Calculated properties

Within PBEsol, HfZrO4 (space group I41/a) (-1.2% uniaxial strain along [001]) (remark: doubtful) is found to have a hole mass (harmonic mean over directions) of 1.666 m_e.
HfPtSi (space group F-43m) (+1% uniaxial strain along [001]) was studied in rev-vdW-DF2, where its theoretical smallest direct gap equals 2.075 eV.
PtSSe (space group C2/m) (under biaxial strain of -0.8% in the (001) plane) was studied in PBE+D3(BJ), where its theoretical band gap equals 0.00 eV.
Li4VF8 (space group P2) was studied in PBE+U, where its magnetic moment equals 0.08 μB/atom.
Mg3Mn3In2 (space group C2) was studied in PBE, where its lattice constant a equals 10.53 Å, its lattice constant b equals 5.959 Å, its lattice constant c equals 10.16 Å and its β of the conventional cell equals 109.7 °.
InGa3Te2Se2 (space group P3m1) was studied in r2SCAN+D3(BJ)-ATM, where its lowest optical phonon at the zone centre (negative if imaginary) equals 16.47 cm⁻¹.
Within PET-MAD-S 1.6+D3(BJ) (machine-learned potential), AlBNAs (space group P-6m2) is found to have a volume of 17.1 Å³/atom.
Within PBE, beta-brass (CuZn) (space group Pm-3m) is found to have an elastic constant C44 of 83.32 GPa and a Poisson's ratio (Hill average) of 0.367. Measurements on it find a C44 of 82.4 GPa (bcc, single crystal, ordered) and a Poisson's ratio of 0.356 (298 K, adiabatic, Hill average of single-crystal elastic constants, ultrasonic).
Within PET-MAD-S 1.6 (machine-learned potential), In2GaAl2Sb5 (space group R3m) is found to have a shear modulus (Hill average) of 23.63 GPa, a Young's modulus (Hill average) of 60.59 GPa, an elastic constant C11 of 81.83 GPa, an elastic constant C12 of 30.55 GPa, an elastic constant C13 of 25.61 GPa and an elastic constant C33 of 90.16 GPa.
M'-LuTaO4 was studied in PBE (remark: doubtful), where its electron effective mass equals 2.43 m_e.
A 2D form of ZnAl2S4 was studied in rev-vdW-DF2, where its electron affinity equals 3.51 eV.
Ta3VN4O4 (space group Cm) was studied in PBEsol, where its formation energy equals -1.82 eV/atom.
SrCaTiO4 (space group I4mm) (under biaxial strain of -3% in the (001) plane) was studied in LDA (remark: doubtful), where its electron effective mass equals 0.53 m_e.
Within PBEsol, LaAg (space group Pm-3m) is found to have a density of states within about 0.2 eV of the Fermi level of 1.071 states/eV per atom, a mean Fermi velocity of 4.672 10⁵ m/s, a shear modulus (Hill average) of 13.99 GPa, a Young's modulus (Hill average) of 38.85 GPa, an elastic constant C11 of 66.24 GPa and an elastic constant C12 of 53.82 GPa. Measurements on it find a C11 of 60.3 GPa (270 K, elastic constant measurement) and a C12 of 43.2 GPa (270 K, elastic constant measurement).
Sb4S3Te3 (space group Immm) (at 2 GPa) was studied in PBEsol, where its volume equals 26.1 Å³/atom.
CaF2-type PtIn2 was studied in WC, where its theoretical band gap equals 0.00 eV.